DFT results

At the AM05 level, Mn4Rh4BiSb3 [P-43m] shows a magnetization M of 1.1 μB/atom.
At the AM05 level, WC-type NbN [P-6m2] (remark: doubtful) shows a Drude plasma frequency for light polarized along c of 1.491 eV. As measured, NbN (Fm-3m) has a plasma energy of 7.17 eV (film, 295 K, Drude-Lorentz fit to published optical spectra).